| Crystal | Space group | System | Theory | Remark | Result | experiment |
|---|---|---|---|---|---|---|
| PtSn$_4$(001) slab | P4/nbm | 11.2-Å-thick slab | r2SCAN | - | WF 4.41 eV | PtSn4 (orthorhombic PtSn4, Ccce): work function = 4.7 eV (film, (010) face, photoemission secondary electron cut-off) |
| Ga4N2PAs | Cm | (010) surface, 3.5 Å film | HSE06 | - | calculated direct band gap 3.190 eV | - |
| InZr$_5$N$_4$ | C2/m | - | optB88-vdW | - | average DOS within approximately ±0.4 eV of the Fermi level 0.560 states/eV per atom | - |
| Ba4SnGeO8 | Pm | - | HSE06 | - | volume per atom 18.7 A^3/atom | - |
| LaSc$_5$Rh$_4$ | P4/mmm | - | PET-OMat-S (machine-learned potential) | - | Hill shear modulus 42.47 GPa; E$_{VRH}$ 108.3 GPa; elastic constant C$_{11}$ 168.5 GPa; elastic constant C$_{12}$ 60.52 GPa; elastic constant C$_{13}$ 49.45 GPa; elastic constant C$_{33}$ 96.00 GPa | - |
| beta-Ge$_3$N$_4$ | - | Li$_{Ge}$, site fraction 1/18 | SOGGA | doubtful: it includes the strain energy of another functional's geometry | ΔE$_{sub}$ 5.09 eV | - |
| Rh$_3$Zn$_2$Sb(11$\bar{2}$0) slab | P$\bar{3}$m1 | 6.5-Å-thick slab | PBEsol | - | calculated band gap 0.00 eV | - |
| Rb2AuCuTe2 | C2/m | - | r2SCAN | - | calculated band gap 1.61 eV | - |
| CsRbCdNiF$_6$ | F$\bar{4}$3m | - | AM05 | not the ground state; doubtful: it includes the strain energy of another functional's geometry | formation enthalpy -2.21 eV atom⁻¹ | - |
| Ti3Cu4Al | Pmm2 | Zn substituting for Al, 1 in 4 | HSE06 | - | average DOS within approximately ±0.4 eV of the Fermi level 0.450 states/eV per atom | - |
| InSO3H | P-1 | - | HSE06 | doubtful: it includes the strain energy of another functional's geometry | formation enthalpy -1.00 eV atom⁻¹ | - |
| La2Zn4GaAl3 | C222 | Y substituting for La, 1 in 6 | PET-MAD-S 1.6 (machine-learned potential) | - | ΔE$_{sub}$ 0.28 eV | - |